Computed values

La3YZr4O14 (R-3m, No. 166) / LAK (remark: doubtful: it includes the strain energy of another functional's geometry) / formation energy: -3.90 eV per atom
SnGe (C2/m, No. 12), (100) surface, 5.4 Å thin film / GGA-PBEsol / mean distance to the nearest neighbour: 2.769 Å / distance between the film's outermost nuclei: 2.799 Å / shortest distance between two atoms: 2.628 Å
costibite CoSbS (Pmn21), neutral Sb-on-Co antisite, 24-atom cell, from the pure elements / GGA-PBE (remark: doubtful: it includes the strain energy of another functional's geometry) / formation energy: 4.71 eV
Al5P2As3 (R3m, No. 160) / PBE+D4 / calculated band gap: 1.50 eV
GaAlO3 (R3c), neutral Ga-on-Al antisite, 40-atom cell, from the pure elements / PBE+D3 (remark: doubtful: it includes the strain energy of another functional's geometry) / formation energy: 3.29 eV
In3AlGa2P3As3 (P31m, No. 157) / PET-OMAD-S+D3(BJ) (machine-learned potential) / volume: 23.3 Å³ per atom
In5PAs4 (Cm, No. 8), neutral In vacancy (VIn) (site 2 of 5), 30 atoms per supercell / HSEsol (remark: doubtful) / net spin moment of the cell: 0.002 μB / largest spin moment on one atom: 0.003 μB
L10 PtFe (P4/mmm, No. 123) / MACE-MPA-0 (machine-learned potential) / volume: 14.1 Å³ per atom [measured: volume 13.70 Å³/atom (diffraction)]
AlH3 (alane) (Pnnm, No. 58), (010) surface, 11.0 Å thin film / GGA-PBEsol / surface energy: 0.52 J/m²
antifluorite diberyllium boride (Fm-3m, No. 225) / GGA-PBEsol / density of states within about 0.4 eV of the Fermi level: 0.248 states/eV per atom
InGaN2 (R3m, No. 160), (11-20) surface, 8.5 Å thin film / GGA-PBE / ionization potential: 5.22 eV
Ta2SeS4 (C2/m, No. 12) / PBE+D3(BJ) / formation energy: -0.85 eV per atom
HfZrO4 (P21) / GGA-PBEsol / calculated band gap: 4.01 eV
ZrSn3O8 (Immm, No. 71), neutral O vacancy (VO) (site 1 of 3), vs. pure elements, 24 atoms/cell / GGA-PBEsol / formation energy: 4.44 eV
SiGe (R-3m, No. 166), (11-20) surface, 5.9 Å film with H-terminated surfaces / GGA-PBEsol / surface energy relative to the bulk and H2 molecules: 0.251 J/m²
NbP (niobium phosphide) (I41md, No. 109), (110) surface, 7.1 Å thin film / RPBE / work function: 3.56 eV
GaB3N3As (Cm), sheet, 2 layers / PET-MAD-S 1.6+D3(BJ) (machine-learned potential) / cleavage energy: 0.33 J/m²
YSiGeTaO8 (I-4, No. 82) / GGA-PBEsol / hole mass (harmonic mean over directions): 1.530 m_e / shear modulus (Hill average): 80.91 GPa / Young's modulus (Hill average): 216.0 GPa / elastic constant C11: 381.9 GPa / elastic constant C12: 204.1 GPa / elastic constant C13: 132.4 GPa
GaAlN2 (P3m1, No. 156), (11-20) surface, 4.8 Å thin film / HSE06@PBE / ionization potential: 6.30 eV
SbBr3 (antimony tribromide) (C2/m, No. 12) / HSE / calculated smallest direct gap: 2.849 eV
RuIr (R-3m, No. 166), (11-20) surface, 8.1 Å thin film / GGA-PBE / work function: 4.57 eV
TiCrC2 (R-3m, No. 166), (11-20) surface, 8.8 Å thin film / DFT-LDA (remark: doubtful) / work function: 4.50 eV
ScHf3, (0001) slab, about 10 Å thick, with tantalum in place of the outermost hafnium / GGA-PBE / mean distance to the nearest neighbour: 2.886 Å / height between the outermost atoms: 8.185 Å / distance from a replaced site to the nearest atom of the rest of the film: 2.856 Å
Si2GeSn (P3m1, No. 156), neutral Sn vacancy (VSn), vs. pure elements, 36 atoms/cell / GGA-PBE (remark: doubtful) / formation energy: 1.34 eV
HgB2CSi (Pmn21) / SCAN (remark: doubtful: it includes the strain energy of another functional's geometry) / formation energy: 0.43 eV per atom
Nb3CN2 (Immm, No. 71) / GGA-PBE / density of states within about 0.2 eV of the Fermi level: 0.431 states/eV per atom
In2Al2S5O (C2), (100) surface, 13.6 Å film / GGA-PBE / ionization potential: 5.76 eV
Ti3CN2 (C2/m, No. 12), neutral Ti vacancy (VTi) (site 1 of 2), vs. pure elements, 30 atoms/cell / PET-MAD-S 1.6 (machine-learned potential) / formation energy: 5.25 eV
WMoSe4 (Pmma, No. 51), two-dimensional structure, 4 monolayers / MACE-MPA-0+D3(BJ) (machine-learned potential) / cleavage energy: 0.52 J/m²
Mg2CdHg3S6 (Cm) / PET-OMAD-S (machine-learned potential) / volume: 24.2 Å³ per atom
2H-germanium, (0001) surface, 13.2 Å film with H-terminated surfaces / WC (remark: doubtful: the gap is so narrow that the bands may be crossed or inverted) / calculated band gap: 0.10 eV
scheelite lanthanum niobate, Sn incorporated on the Nb sublattice (SnNb), 1-in-4 replacement / AM05 (remark: doubtful) / net spin moment of the cell: 0.005 μB / largest spin moment on one atom: 0.001 μB